Relaxed structures from a DFT study of Se on O's site in MoO3 (Pnma)

They can include metastable forms and reference structures, such as a clean host or a free molecule. Learned potentials proposed many of the starting structures, and made any amorphous part.

A periodic cell (Mo32O95Se), relaxed in r2SCAN+rVV10 with forces of up to 0.25 eV/Å left:
128
Lattice="0 7.3568 -7.8071 0 -7.3568 -7.8071 -13.7642 0 0" pbc="T T T"
Mo -5.43 0.918 -13.969
O -3.775 0.919 -13.8
O -5.965 -0.92 -13.662
O -1.211 -0.866 -13.706
O -7.774 0.917 -13.667
Se -12.731 0.929 -13.642
O -9.979 -0.874 -13.524
Mo -8.323 -0.915 -13.357
Mo -1.485 -0.911 -11.975
Mo -1.489 2.753 -11.973
O -3.144 -0.942 -11.855
O -3.148 2.779 -11.852
O -5.657 -2.761 -11.788
O -5.653 0.92 -11.787
O -0.91 -2.74 -11.716
O -10.643 -2.741 -11.612
O -12.834 -0.864 -11.603
O -8.104 -0.919 -11.631
O -1.003 0.921 -11.588
O -12.83 2.703 -11.595
O -8.103 2.754 -11.632
Mo -12.3 -2.745 -11.448
O -10.599 0.913 -11.314
Mo -12.257 0.917 -11.199
Mo -5.43 -2.759 -10.062
Mo -5.424 0.918 -10.062
Mo -5.43 4.595 -10.062
O -1.252 -4.542 -9.853
O -3.774 -2.757 -9.893
O -3.768 0.917 -9.894
O -3.774 4.595 -9.892
O -5.964 -4.601 -9.757
O -7.774 -2.758 -9.762
O -5.96 -0.918 -9.76
O -1.242 -0.948 -9.799
O -7.801 0.917 -9.757
O -5.959 2.754 -9.755
O -1.246 2.789 -9.799
O -7.773 4.591 -9.762
O -9.97 -4.557 -9.676
O -12.517 -2.702 -9.721
O -12.517 4.551 -9.723
O -9.975 -0.953 -9.585
O -9.975 2.786 -9.587
Mo -8.315 -4.595 -9.468
O -12.645 0.917 -9.487
Mo -8.315 -0.926 -9.448
Mo -8.315 2.759 -9.448
Mo -1.458 -4.593 -8.12
Mo -1.465 -0.928 -8.07
Mo -1.465 2.767 -8.07
Mo -1.456 6.434 -8.118
Mo -12.131 -6.437 -7.972
O -12.808 -4.545 -8.014
O -12.815 6.386 -8.004
O -10.475 -6.444 -7.918
O -5.654 -6.442 -7.889
O -0.978 -6.435 -7.927
O -3.113 -4.579 -7.933
O -5.66 -2.76 -7.886
O -3.122 -0.939 -7.914
O -5.653 0.915 -7.883
O -3.123 2.776 -7.91
O -5.659 4.599 -7.886
O -3.111 6.418 -7.929
O -0.919 -2.766 -7.772
O -0.96 0.92 -7.766
O -0.919 4.604 -7.772
O -8.115 -4.599 -7.74
O -10.644 -2.769 -7.676
O -12.852 -0.921 -7.729
O -8.075 -0.921 -7.725
O -12.853 2.762 -7.735
O -8.076 2.757 -7.725
O -10.648 4.61 -7.677
O -8.116 6.433 -7.741
O -10.67 0.92 -7.608
Mo -12.305 -2.794 -7.537
Mo -12.329 0.919 -7.501
Mo -12.308 4.632 -7.535
Mo -5.431 -2.761 -6.16
Mo -5.43 0.918 -6.157
Mo -5.431 4.599 -6.16
O -3.776 -2.765 -5.995
O -3.774 0.918 -5.985
O -3.776 4.602 -5.994
O -5.966 -4.6 -5.859
O -1.218 -4.646 -5.897
O -7.8 -2.768 -5.861
O -5.963 -0.923 -5.852
O -1.227 -0.933 -5.91
O -7.793 0.917 -5.858
O -5.963 2.759 -5.857
O -1.226 2.771 -5.91
O -7.799 4.603 -5.861
O -12.544 -2.901 -5.794
O -12.544 4.733 -5.791
O -9.979 -4.647 -5.717
O -9.978 -0.922 -5.718
O -12.623 0.926 -5.741
O -9.979 2.759 -5.72
Mo -8.323 -4.608 -5.551
Mo -8.319 -0.925 -5.558
Mo -8.32 2.76 -5.559
Mo -1.472 -0.93 -4.185
Mo -1.471 2.769 -4.184
O -5.656 -2.765 -3.981
O -3.13 -0.946 -4.045
O -5.66 0.92 -3.982
O -3.129 2.781 -4.044
O -0.911 -2.776 -3.908
O -12.826 -0.939 -3.945
O -0.963 0.92 -3.902
O -12.825 2.777 -3.935
O -10.642 -2.776 -3.807
O -8.081 -0.926 -3.836
Mo -12.299 0.917 -3.795
O -10.638 0.916 -3.816
O -8.083 2.761 -3.836
Mo -12.299 -2.774 -3.642
Mo -5.429 0.918 -2.257
O -3.772 0.917 -2.096
O -1.252 -0.972 -2.044
O -5.965 -0.92 -1.955
O -12.647 0.915 -2.028
O -7.798 0.917 -1.962
O -9.968 -0.968 -1.872
Mo -8.314 -0.929 -1.662

A periodic cell (Mo32O95Se, charge +2), relaxed in r2SCAN+rVV10 with forces of up to 0.22 eV/Å left:
128
Lattice="0 7.3568 -7.8071 0 -7.3568 -7.8071 -13.7642 0 0" pbc="T T T"
Mo -5.433 0.92 -13.957
O -3.777 0.92 -13.783
O -5.979 -0.913 -13.651
O -0.879 -0.456 -13.69
Se -13.576 0.918 -13.674
O -7.815 0.919 -13.667
O -9.992 -0.95 -13.551
Mo -8.331 -0.921 -13.366
O -0.888 -2.718 -11.873
O -5.669 -2.758 -11.772
O -3.063 -0.929 -11.843
O -10.67 0.92 -11.763
O -5.649 0.922 -11.774
O -3.064 2.768 -11.844
O -12.802 -0.888 -11.662
O -12.803 2.728 -11.661
O -8.123 -0.92 -11.641
O -8.124 2.759 -11.642
O -10.616 -2.755 -11.544
Mo -1.442 -0.947 -11.525
Mo -1.443 2.788 -11.527
Mo -12.269 -2.767 -11.444
O -0.906 0.921 -11.393
Mo -12.274 0.919 -11.341
Mo -5.443 -2.758 -10.05
Mo -5.441 0.921 -10.05
Mo -5.443 4.599 -10.05
O -1.287 -4.439 -9.895
O -3.782 -2.757 -9.882
O -3.778 0.919 -9.864
O -3.782 4.598 -9.882
O -7.828 -2.761 -9.762
O -5.977 -0.92 -9.752
O -7.776 0.919 -9.769
O -7.828 4.597 -9.762
O -9.993 -4.684 -9.653
O -5.977 -4.595 -9.749
O -12.57 -2.771 -9.724
O -1.291 -1.083 -9.739
O -5.976 2.761 -9.748
O -1.294 2.924 -9.739
O -12.57 4.614 -9.724
O -9.992 -0.847 -9.628
O -12.401 0.919 -9.587
O -9.993 2.684 -9.628
Mo -8.329 -4.608 -9.468
Mo -8.328 -0.914 -9.464
Mo -8.328 2.75 -9.463
Mo -12.26 -6.437 -8.163
O -0.907 -6.436 -8.185
Mo -1.437 -4.567 -8.125
Mo -1.436 6.408 -8.123
O -5.657 -6.439 -7.875
O -12.807 -4.629 -7.879
O -5.655 -2.76 -7.873
O -5.663 0.918 -7.87
O -0.974 0.92 -7.919
O -5.655 4.604 -7.874
O -12.806 6.469 -7.875
O -3.066 -4.574 -7.841
O -10.634 -2.774 -7.759
O -12.798 -0.918 -7.794
O -3.158 -0.941 -7.82
Mo -1.512 -0.92 -7.786
O -12.799 2.757 -7.798
O -3.156 2.78 -7.82
Mo -1.51 2.76 -7.783
O -10.635 4.611 -7.758
O -3.065 6.414 -7.842
O -8.121 -4.606 -7.745
O -0.884 -2.81 -7.705
O -8.104 -0.917 -7.743
O -8.104 2.755 -7.742
O -0.884 4.65 -7.705
O -8.121 6.445 -7.746
O -10.694 -6.436 -7.623
Mo -12.259 0.92 -7.635
Mo -12.277 -2.763 -7.542
O -10.612 0.921 -7.547
Mo -12.278 4.602 -7.541
Mo -5.444 -2.765 -6.147
Mo -5.45 0.92 -6.146
Mo -5.445 4.607 -6.147
O -3.786 -2.774 -5.958
O -3.791 0.92 -5.967
O -3.786 4.614 -5.959
O -0.877 -5.066 -5.884
O -7.779 -2.767 -5.867
O -1.22 -0.851 -5.92
O -12.717 0.922 -5.856
O -7.819 0.919 -5.858
O -1.219 2.695 -5.918
O -7.779 4.605 -5.867
O -5.979 -4.603 -5.848
O -12.462 -2.807 -5.806
O -9.978 -0.995 -5.755
O -5.979 -0.92 -5.844
O -9.978 2.832 -5.754
O -5.98 2.761 -5.849
O -12.462 4.643 -5.805
O -9.992 -4.568 -5.745
Mo -8.331 -4.599 -5.56
Mo -8.318 -0.934 -5.563
Mo -8.318 2.771 -5.563
O -0.889 -2.799 -4.067
Mo -1.509 -0.92 -4.086
O -10.611 0.918 -4.086
Mo -1.509 2.759 -4.087
O -5.669 -2.763 -3.965
O -3.156 -0.935 -4.049
Mo -12.259 0.919 -4.047
O -5.66 0.921 -3.966
O -3.156 2.773 -4.05
O -12.8 -0.913 -3.949
O -0.971 0.92 -3.895
O -12.799 2.752 -3.944
O -8.115 -0.925 -3.838
O -8.114 2.763 -3.838
O -10.617 -2.761 -3.737
Mo -12.27 -2.75 -3.638
Mo -5.44 0.921 -2.242
O -1.286 -1.077 -2.086
O -12.399 0.918 -2.121
O -3.777 0.918 -2.067
O -7.775 0.919 -1.965
O -5.978 -0.921 -1.946
O -9.993 -0.837 -1.845
Mo -8.329 -0.912 -1.661

A periodic cell (Mo32O95Se, charge +4), relaxed in r2SCAN+rVV10 with forces of up to 0.29 eV/Å left:
128
Lattice="0 7.3568 -7.8071 0 -7.3568 -7.8071 -13.7642 0 0" pbc="T T T"
Mo -5.495 0.923 -13.943
O -3.846 0.924 -13.769
O -1.209 -0.916 -13.714
O -7.787 0.916 -13.668
O -6.148 -0.933 -13.642
O -10.088 -0.449 -13.596
Se -11.178 0.918 -13.597
Mo -8.244 -0.923 -13.391
Mo -1.451 -0.913 -11.985
Mo -1.453 2.753 -11.985
O -5.673 -2.738 -11.8
O -3.104 -0.923 -11.835
O -5.714 0.921 -11.783
O -3.106 2.764 -11.84
O -10.659 -2.682 -11.691
O -0.858 -2.729 -11.653
O -8.189 -0.905 -11.692
O -12.759 -0.841 -11.723
O -0.868 0.92 -11.71
O -12.754 2.679 -11.717
O -8.185 2.74 -11.692
Mo -12.301 -2.734 -11.405
Mo -12.32 0.919 -11.142
O -10.663 0.916 -10.923
Mo -5.446 -2.763 -10.066
Mo -5.437 0.92 -10.054
Mo -5.446 4.602 -10.065
O -3.795 -2.763 -9.882
O -3.784 0.923 -9.916
O -3.796 4.597 -9.879
O -5.99 -4.606 -9.756
O -1.224 -4.622 -9.81
O -5.992 -0.913 -9.752
O -1.209 -0.893 -9.786
O -1.217 2.73 -9.787
O -7.732 4.585 -9.751
O -9.959 -4.389 -9.73
O -12.449 -2.758 -9.673
O -7.73 -2.746 -9.747
O -7.859 0.918 -9.728
O -5.995 2.753 -9.749
O -12.447 4.606 -9.676
O -9.935 -1.085 -9.578
O -9.936 2.921 -9.584
Mo -8.327 -4.578 -9.478
O -12.91 0.915 -9.508
Mo -8.29 -0.939 -9.378
Mo -8.291 2.776 -9.381
O -10.64 -6.441 -8.482
Mo -12.295 -6.438 -8.271
Mo -1.479 -4.607 -8.079
Mo -1.47 -0.928 -8.061
Mo -1.47 2.765 -8.061
Mo -1.477 6.446 -8.078
O -5.701 -6.438 -7.856
O -3.131 -4.62 -7.933
O -5.673 -2.781 -7.853
O -3.125 -0.958 -7.933
O -10.681 0.921 -7.87
O -5.663 0.917 -7.867
O -3.125 2.797 -7.923
O -5.676 4.622 -7.854
O -3.129 6.459 -7.935
O -0.872 -6.437 -7.784
O -0.877 -2.789 -7.812
O -12.812 -0.919 -7.752
O -12.813 2.76 -7.762
O -0.874 4.626 -7.812
O -12.726 -4.674 -7.747
O -8.2 -4.617 -7.732
O -8.1 -0.935 -7.655
O -0.969 0.919 -7.683
O -8.103 2.773 -7.658
O -12.731 6.513 -7.74
O -8.205 6.455 -7.734
Mo -12.319 0.922 -7.614
Mo -12.304 -2.769 -7.468
O -10.641 -2.766 -7.54
Mo -12.306 4.61 -7.468
O -10.643 4.611 -7.546
Mo -5.4 -2.733 -6.139
Mo -5.417 0.919 -6.145
Mo -5.406 4.574 -6.139
O -3.751 -2.8 -6.011
O -3.765 0.912 -5.993
O -3.758 4.647 -6.01
O -1.207 -4.604 -5.907
O -8.041 -2.809 -5.856
O -1.22 -1.006 -5.897
O -5.971 2.778 -5.853
O -1.214 2.841 -5.897
O -8.014 4.649 -5.861
O -10.086 -5.074 -5.788
O -6.15 -4.579 -5.838
O -12.6 -2.799 -5.761
O -5.975 -0.942 -5.848
O -12.44 0.927 -5.8
O -7.792 0.921 -5.836
O -12.597 4.629 -5.761
O -10.039 -0.76 -5.66
O -10.034 2.617 -5.664
Mo -8.245 -4.596 -5.584
Mo -8.383 -0.873 -5.545
Mo -8.378 2.717 -5.545
Mo -1.468 -0.944 -4.172
Mo -1.468 2.781 -4.174
O -5.67 -2.783 -3.993
O -3.121 -0.977 -4.029
O -5.669 0.92 -3.996
O -0.954 0.918 -3.999
O -3.122 2.812 -4.037
O -10.657 -2.832 -3.889
O -12.793 -0.922 -3.919
Mo -12.312 0.921 -3.945
O -12.797 2.761 -3.908
O -0.855 -2.79 -3.844
O -8.078 -0.949 -3.845
O -8.08 2.791 -3.844
Mo -12.298 -2.782 -3.601
O -10.688 0.925 -3.631
Mo -5.44 0.92 -2.271
O -12.924 0.914 -2.099
O -3.79 0.919 -2.1
O -5.99 -0.911 -1.953
O -1.219 -0.899 -2.002
O -7.876 0.92 -1.986
O -9.96 -1.126 -1.931
Mo -8.328 -0.941 -1.673

A periodic cell (Mo32O95Se, charge -2), relaxed in r2SCAN+rVV10 with forces of up to 0.27 eV/Å left:
128
Lattice="0 7.3568 -7.8071 0 -7.3568 -7.8071 -13.7642 0 0" pbc="T T T"
Mo -5.419 0.916 -13.954
O -3.768 0.92 -13.775
O -5.953 -0.924 -13.657
O -1.189 -0.867 -13.701
O -7.759 0.914 -13.659
Se -12.208 0.925 -13.61
O -9.954 -0.912 -13.539
Mo -8.302 -0.923 -13.358
Mo -1.445 -0.909 -11.977
Mo -1.447 2.741 -11.975
O -5.63 -2.76 -11.778
O -3.115 -0.917 -11.844
O -5.642 0.918 -11.775
O -3.116 2.747 -11.828
O -0.97 -2.752 -11.682
O -10.681 -2.734 -11.63
O -8.09 -0.927 -11.627
O -0.972 0.915 -11.612
O -8.09 2.758 -11.627
O -12.947 -0.93 -11.5
O -12.95 2.762 -11.491
Mo -12.344 -2.751 -11.443
Mo -12.288 0.915 -11.284
O -10.625 0.914 -11.107
Mo -5.408 -2.76 -10.047
Mo -5.402 0.916 -10.045
Mo -5.408 4.592 -10.046
O -3.754 -2.761 -9.87
O -3.749 0.91 -9.885
O -3.754 4.597 -9.865
O -5.944 -4.605 -9.754
O -1.301 -4.589 -9.831
O -7.72 -2.759 -9.757
O -5.939 -0.918 -9.754
O -1.299 -0.934 -9.77
O -7.809 0.915 -9.75
O -1.297 2.764 -9.767
O -7.72 4.587 -9.757
O -9.94 -4.466 -9.702
O -12.508 -2.763 -9.673
O -5.935 2.749 -9.748
O -12.508 4.604 -9.673
O -9.95 -1.034 -9.576
O -9.951 2.863 -9.573
Mo -8.3 -4.589 -9.477
O -12.77 0.91 -9.498
Mo -8.3 -0.937 -9.448
Mo -8.301 2.766 -9.447
O -10.607 -6.443 -8.279
Mo -12.274 -6.441 -8.149
Mo -1.466 -4.606 -8.095
Mo -1.463 6.435 -8.092
O -12.909 -4.58 -7.962
Mo -1.494 -0.929 -8.047
Mo -1.494 2.758 -8.045
O -12.911 6.412 -7.952
O -5.64 -6.444 -7.88
O -0.954 -6.441 -7.856
O -3.127 -4.627 -7.883
O -5.634 -2.764 -7.875
O -3.16 -0.938 -7.878
O -5.633 0.913 -7.873
O -3.16 2.768 -7.878
O -5.636 4.599 -7.874
O -3.124 6.455 -7.872
O -0.988 -2.78 -7.77
O -0.986 4.607 -7.767
O -8.104 -4.605 -7.743
O -12.915 -0.967 -7.691
O -8.05 -0.925 -7.721
Mo -12.336 0.914 -7.661
O -10.671 0.911 -7.726
O -1.019 0.914 -7.725
O -12.909 2.795 -7.699
O -8.05 2.755 -7.72
O -8.105 6.436 -7.743
O -10.667 -2.773 -7.641
O -10.666 4.606 -7.643
Mo -12.336 -2.793 -7.548
Mo -12.335 4.621 -7.548
Mo -5.407 -2.764 -6.144
Mo -5.409 0.916 -6.141
Mo -5.409 4.596 -6.144
O -3.755 -2.785 -5.976
O -3.757 0.918 -5.964
O -3.756 4.607 -5.977
O -1.204 -4.655 -5.893
O -5.956 -4.601 -5.855
O -7.775 -2.765 -5.861
O -1.277 -0.966 -5.896
O -7.766 0.914 -5.856
O -5.94 2.758 -5.852
O -1.271 2.792 -5.895
O -7.778 4.595 -5.861
O -12.584 -2.919 -5.785
O -5.936 -0.926 -5.847
O -12.596 0.917 -5.801
O -12.58 4.74 -5.784
O -9.952 -4.609 -5.734
O -9.962 -0.909 -5.724
O -9.963 2.736 -5.728
Mo -8.299 -4.605 -5.551
Mo -8.308 -0.926 -5.565
Mo -8.31 2.754 -5.566
Mo -1.495 -0.938 -4.172
Mo -1.492 2.767 -4.172
O -5.627 -2.771 -3.971
O -3.161 -0.952 -4.016
Mo -12.331 0.914 -3.951
O -5.647 0.917 -3.974
O -3.158 2.781 -4.017
O -0.972 -2.774 -3.872
O -12.91 -0.965 -3.938
O -1.019 0.914 -3.942
O -12.907 2.792 -3.929
O -10.683 -2.793 -3.825
O -8.057 -0.933 -3.84
O -10.671 0.91 -3.809
O -8.06 2.764 -3.841
Mo -12.346 -2.776 -3.634
Mo -5.411 0.916 -2.243
O -12.789 0.908 -2.111
O -3.757 0.913 -2.087
O -5.946 -0.92 -1.952
O -1.305 -0.94 -2.021
O -7.805 0.915 -1.97
O -9.938 -1.061 -1.897
Mo -8.299 -0.938 -1.67

A periodic cell (Mo32O95Se, charge -1, atomic moments summing to 1 μB), relaxed in r2SCAN+rVV10 with forces of up to 0.45 eV/Å left:
128
Lattice="0 7.3568 -7.8071 0 -7.3568 -7.8071 -13.7642 0 0" pbc="T T T"
Mo -5.42 0.916 -13.961
O -3.768 0.917 -13.782
O -5.952 -0.923 -13.655
O -1.199 -0.874 -13.704
O -7.76 0.914 -13.659
Se -12.206 0.922 -13.612
O -9.953 -0.912 -13.531
Mo -8.298 -0.923 -13.355
Mo -1.458 -0.911 -11.98
Mo -1.459 2.742 -11.978
O -5.631 -2.76 -11.781
O -3.123 -0.922 -11.843
O -5.643 0.918 -11.779
O -3.123 2.75 -11.838
O -0.955 -2.751 -11.681
O -10.687 -2.734 -11.623
O -8.088 -0.927 -11.625
O -0.971 0.915 -11.621
O -8.088 2.758 -11.625
O -12.923 -0.92 -11.519
O -12.924 2.75 -11.51
Mo -12.345 -2.754 -11.418
Mo -12.303 0.914 -11.258
O -10.641 0.915 -11.101
Mo -5.41 -2.76 -10.054
Mo -5.403 0.916 -10.054
Mo -5.409 4.592 -10.054
O -3.755 -2.761 -9.874
O -3.749 0.913 -9.892
O -3.755 4.595 -9.871
O -5.942 -4.605 -9.752
O -1.298 -4.588 -9.833
O -7.718 -2.758 -9.757
O -5.936 -0.917 -9.751
O -1.292 -0.931 -9.774
O -7.809 0.915 -9.751
O -1.291 2.761 -9.772
O -7.718 4.587 -9.758
O -9.937 -4.463 -9.698
O -12.518 -2.76 -9.673
O -5.934 2.749 -9.746
O -12.518 4.597 -9.672
O -9.948 -1.032 -9.573
O -9.949 2.862 -9.57
Mo -8.295 -4.589 -9.472
O -12.791 0.912 -9.497
Mo -8.295 -0.937 -9.444
Mo -8.296 2.766 -9.443
O -10.608 -6.441 -8.291
Mo -12.27 -6.442 -8.138
Mo -1.476 -4.606 -8.097
Mo -1.502 -0.929 -8.051
Mo -1.474 6.435 -8.096
O -12.893 -4.575 -7.971
Mo -1.502 2.757 -8.049
O -12.894 6.405 -7.964
O -5.642 -6.444 -7.883
O -0.954 -6.441 -7.857
O -3.133 -4.62 -7.892
O -5.636 -2.764 -7.877
O -3.164 -0.938 -7.889
O -5.633 0.913 -7.876
O -3.164 2.767 -7.888
O -5.637 4.599 -7.877
O -3.131 6.449 -7.888
O -0.975 -2.778 -7.773
O -0.974 4.606 -7.772
O -8.104 -4.604 -7.74
O -12.898 -0.961 -7.703
O -8.049 -0.924 -7.719
O -10.68 0.913 -7.73
O -1.014 0.914 -7.722
O -12.895 2.788 -7.709
O -8.048 2.755 -7.718
O -8.105 6.435 -7.741
O -10.676 -2.777 -7.632
Mo -12.341 0.914 -7.641
O -10.675 4.608 -7.631
Mo -12.341 -2.797 -7.519
Mo -12.34 4.625 -7.518
Mo -5.409 -2.764 -6.152
Mo -5.41 4.596 -6.152
Mo -5.41 0.916 -6.149
O -3.755 -2.782 -5.983
O -3.757 0.916 -5.969
O -3.756 4.61 -5.983
O -1.205 -4.65 -5.896
O -5.953 -4.602 -5.852
O -7.775 -2.765 -5.86
O -1.273 -0.97 -5.898
O -7.764 0.914 -5.856
O -1.27 2.796 -5.897
O -7.777 4.595 -5.86
O -12.592 -2.921 -5.777
O -5.934 -0.926 -5.845
O -12.597 0.917 -5.795
O -5.937 2.758 -5.849
O -12.592 4.744 -5.776
O -9.951 -4.611 -5.725
O -9.96 -0.905 -5.72
O -9.961 2.733 -5.722
Mo -8.304 -0.925 -5.561
Mo -8.304 2.754 -5.562
Mo -8.296 -4.604 -5.548
Mo -1.503 -0.939 -4.174
Mo -1.502 2.768 -4.174
O -5.629 -2.771 -3.973
O -3.165 -0.955 -4.022
O -5.647 0.917 -3.976
O -3.164 2.784 -4.023
O -0.955 -2.776 -3.872
O -12.893 -0.959 -3.941
Mo -12.335 0.913 -3.937
O -1.015 0.914 -3.947
O -12.892 2.787 -3.935
O -10.688 -2.793 -3.816
O -8.057 -0.932 -3.838
O -10.678 0.912 -3.799
O -8.059 2.763 -3.838
Mo -12.345 -2.773 -3.61
Mo -5.413 0.916 -2.251
O -12.801 0.91 -2.103
O -3.758 0.914 -2.091
O -1.299 -0.941 -2.024
O -7.806 0.915 -1.968
O -9.936 -1.064 -1.892
O -5.944 -0.92 -1.949
Mo -8.295 -0.939 -1.666

A periodic cell (Mo32O95Se, charge +1, atomic moments summing to 0.9 μB), relaxed in r2SCAN+rVV10 with forces of up to 0.15 eV/Å left:
128
Lattice="0 7.3568 -7.8071 0 -7.3568 -7.8071 -13.7642 0 0" pbc="T T T"
Mo -5.433 0.92 -13.955
O -3.779 0.92 -13.778
O -0.883 -0.45 -13.685
Se -13.571 0.918 -13.671
O -7.813 0.919 -13.669
O -9.99 -0.948 -13.552
O -5.975 -0.914 -13.65
Mo -8.333 -0.921 -13.369
O -0.897 -2.716 -11.88
O -5.667 -2.758 -11.772
O -3.065 -0.93 -11.842
O -10.677 0.921 -11.754
O -5.651 0.922 -11.774
O -3.066 2.767 -11.843
O -10.618 -2.764 -11.558
O -12.822 -0.882 -11.646
O -8.12 -0.919 -11.642
O -12.822 2.723 -11.646
O -8.12 2.758 -11.643
Mo -12.275 -2.779 -11.466
Mo -1.439 -0.948 -11.523
Mo -1.44 2.787 -11.524
O -0.922 0.92 -11.379
Mo -12.286 0.92 -11.333
Mo -5.442 -2.758 -10.049
Mo -5.44 0.92 -10.049
Mo -5.442 4.599 -10.049
O -1.292 -4.432 -9.89
O -3.783 -2.758 -9.879
O -3.779 0.918 -9.865
O -3.783 4.599 -9.879
O -7.825 -2.761 -9.764
O -5.974 -0.921 -9.752
O -7.775 0.919 -9.77
O -7.825 4.597 -9.764
O -9.99 -4.679 -9.652
O -5.974 -4.596 -9.748
O -12.566 -2.757 -9.728
O -1.299 -1.09 -9.737
O -5.973 2.761 -9.748
O -1.3 2.931 -9.737
O -12.565 4.6 -9.729
O -9.99 -0.848 -9.631
O -12.406 0.919 -9.579
O -9.99 2.686 -9.631
Mo -8.331 -4.607 -9.471
Mo -8.329 -0.914 -9.466
Mo -8.329 2.751 -9.466
Mo -12.276 -6.436 -8.162
O -0.908 -6.437 -8.19
Mo -1.429 -4.565 -8.122
Mo -1.429 6.405 -8.122
O -5.656 -6.439 -7.875
O -12.827 -4.62 -7.895
O -5.656 -2.761 -7.874
O -5.664 0.917 -7.871
O -0.975 0.92 -7.916
O -5.656 4.604 -7.874
O -12.826 6.462 -7.891
O -3.062 -4.584 -7.832
O -10.632 -2.766 -7.769
O -12.819 -0.93 -7.775
O -3.152 -0.933 -7.818
Mo -1.501 -0.919 -7.782
O -12.819 2.771 -7.777
O -3.152 2.772 -7.817
Mo -1.501 2.758 -7.782
O -10.632 4.604 -7.768
O -3.062 6.422 -7.833
O -8.118 -4.606 -7.746
O -0.896 -2.811 -7.7
O -8.099 -0.918 -7.744
O -8.099 2.757 -7.744
O -0.896 4.65 -7.698
O -8.118 6.444 -7.746
O -10.703 -6.435 -7.627
Mo -12.281 -2.754 -7.565
Mo -12.244 0.92 -7.628
Mo -12.281 4.595 -7.564
O -10.594 0.921 -7.546
Mo -5.444 -2.764 -6.147
Mo -5.45 0.92 -6.145
Mo -5.444 4.606 -6.146
O -3.787 -2.773 -5.959
O -3.793 0.92 -5.964
O -3.787 4.612 -5.959
O -0.882 -5.07 -5.878
O -7.777 -2.767 -5.868
O -1.223 -0.852 -5.916
O -12.691 0.921 -5.852
O -7.817 0.919 -5.86
O -1.222 2.695 -5.916
O -7.777 4.605 -5.868
O -5.976 -4.603 -5.847
O -12.46 -2.832 -5.814
O -9.975 -1.001 -5.757
O -5.976 -0.921 -5.844
O -9.975 2.839 -5.756
O -5.977 2.761 -5.848
O -12.46 4.669 -5.813
O -9.99 -4.57 -5.746
Mo -8.333 -4.598 -5.563
Mo -8.32 -0.933 -5.565
Mo -8.32 2.77 -5.565
O -0.897 -2.802 -4.073
Mo -1.493 -0.918 -4.084
O -10.587 0.918 -4.078
Mo -1.493 2.757 -4.085
O -5.667 -2.763 -3.965
O -3.145 -0.929 -4.044
Mo -12.238 0.92 -4.044
O -5.661 0.921 -3.965
O -3.145 2.767 -4.044
O -12.818 -0.934 -3.947
O -0.964 0.92 -3.894
O -12.818 2.774 -3.943
O -10.618 -2.75 -3.752
O -8.11 -0.925 -3.838
O -8.11 2.764 -3.839
Mo -12.275 -2.737 -3.66
Mo -5.439 0.92 -2.241
O -1.291 -1.084 -2.083
O -12.39 0.918 -2.118
O -3.778 0.918 -2.066
O -7.774 0.919 -1.965
O -5.975 -0.921 -1.946
O -9.991 -0.841 -1.844
Mo -8.331 -0.913 -1.664
